DFT results

Task: estimate the HSE06 result for Sr2CdAs2 in Cmc2_1.
Answer: volume 29.1 Å³/atom
Experimentally, Sr2CdAs2 (Cmc21) has a volume of 28.52 Å³/atom (150 K, diffraction).

Task: estimate the r2SCAN result for double perovskite Ba2NiWO6.
Answer: volume 13.1 Å³/atom
As measured, Ba2NiWO6 (Fm-3m) has a volume of 13.12 Å³/atom (diffraction).

Q: What does r2SCAN give for MnGaGe in P4/nmm?
A: The volume is 16.2 Å³/atom.

Q: What does r2SCAN give for Pd5TlAs in P4/mmm?
A: The volume is 16.5 Å³/atom.

Task: estimate the r2SCAN result for Ba3SrCa2Mo2O12 in P-4m2.
Answer: volume 14.6 Å³/atom

Task: estimate the r2SCAN result for As4S in Pmma.
Answer: volume 27.3 Å³/atom

Q: What does r2SCAN+rVV10 give for MgInGaSe4 in I-4?
A: The volume is 26.4 Å³/atom.

Q: What does HSE06 give for BaSn3O4 in P-62c?
A: The volume is 19.5 Å³/atom.

Q: What does r2SCAN give for Ti8ON7 in Fm-3m?
A: The volume is 9.5 Å³/atom.

Q: What does r2SCAN give for K2ZnSiTe4 in I-42m?
A: The volume is 32.2 Å³/atom.

Task: estimate the r2SCAN result for MnCo6Al5 in Cmmm.
Answer: volume 11.4 Å³/atom

Task: estimate the HSE06 result for NiVO4 in Cmcm.
Answer: volume 11.1 Å³/atom

Task: estimate the r2SCAN result for Sr2Pd4Zn5 in Fmmm.
Answer: volume 19.5 Å³/atom

Q: What does r2SCAN give for ScAsTe in Pnma?
A: The volume is 22.5 Å³/atom.

Q: What does r2SCAN+rVV10 give for InSbSe2 in R-3m?
A: The volume is 26.6 Å³/atom.

Task: estimate the r2SCAN+rVV10 result for Ga3AlSb4 in P-43m.
Answer: volume 28.6 Å³/atom

Task: estimate the r2SCAN result for Li2HfWO6 in R3.
Answer: volume 10.6 Å³/atom

Task: estimate the r2SCAN result for BiScO4 in Cmmm.
Answer: volume 12.9 Å³/atom

Q: What does r2SCAN give for CsCuCoF6 in C2/c?
A: The volume is 15.2 Å³/atom.

Task: estimate the r2SCAN result for MgBeO2 in I-42d.
Answer: volume 9.0 Å³/atom

Task: estimate the OFR2 result for TcNi7 in Fm-3m.
Answer: volume 10.9 Å³/atom

Q: What does r2SCAN give for Mn8Ge in Fmmm?
A: The volume is 14.8 Å³/atom.

Task: estimate the r2SCAN result for CaAlSiO4(OH) in P2_12_12_1.
Answer: volume 9.5 Å³/atom
Experiment gives it a volume of 9.51 Å³/atom (diffraction).

Task: estimate the r2SCAN result for V8O in I4/mmm.
Answer: volume 12.5 Å³/atom